{"compound": "V2W5N7", "space_group": "Amm2", "method": "PBE", "bulk modulus [GPa]": 357}
{"compound": "CuAlO2", "space_group": "R3m", "method": "SevenNet-0 (machine-learned potential)", "bulk modulus [GPa]": 125, "experiment": "CuAlO2 (R-3m): bulk modulus 200 GPa (high-pressure X-ray diffraction)"}
{"compound": "BaCu3Ru4O12", "space_group": "Im-3", "method": "SevenNet-l3i5 (machine-learned potential)", "bulk modulus [GPa]": 205}
{"compound": "B1 PbSe", "method": "PBEsol", "bulk modulus [GPa]": 54, "experiment": "bulk modulus 54.1 GPa (298 K)"}
{"compound": "zinc-blende GaSb", "space_group": "F-43m", "method": "PBE", "bulk modulus [GPa]": 45, "experiment": "bulk modulus 56.35 GPa (cubic, 298 K)"}
{"compound": "rocksalt YS", "method": "PW91", "bulk modulus [GPa]": 95, "experiment": "bulk modulus 96.9 GPa (single crystal, sound velocity at 30 MHz)"}
{"compound": "GeSi7", "space_group": "I-42m", "system": "with the lattice vectors of SnSi7", "method": "GFN1-xTB (tight binding)", "bulk modulus [GPa]": 65}
{"compound": "rock-salt InN", "space_group": "Fm-3m", "method": "r2SCAN", "bulk modulus [GPa]": 186, "experiment": "bulk modulus 170 GPa (rocksalt)"}
{"compound": "rocksalt TiN", "method": "PBE", "bulk modulus [GPa]": 279, "experiment": "bulk modulus 270 GPa (polycrystal, 298 K)"}
{"compound": "Hf2NbO6", "space_group": "P-3m1", "method": "SevenNet-l3i5 (machine-learned potential)", "bulk modulus [GPa]": 257}
{"compound": "SnGe", "space_group": "F-43m", "method": "LDA", "bulk modulus [GPa]": 55}
{"compound": "TiHf3C3N", "space_group": "R3m", "method": "MACE-MPA-0 (machine-learned potential)", "bulk modulus [GPa]": 270}